Calculated properties

According to DFT (r2SCAN), Fe4Ti2O9 in Cc, no. 9 has a bulk modulus B_0 of 196 GPa.

According to r2SCAN+rVV10, NaSi in C2/c, no. 15 has a bulk modulus B_0 of 24 GPa. As measured, it has a bulk modulus of 24 GPa (powder, Murnaghan equation of state).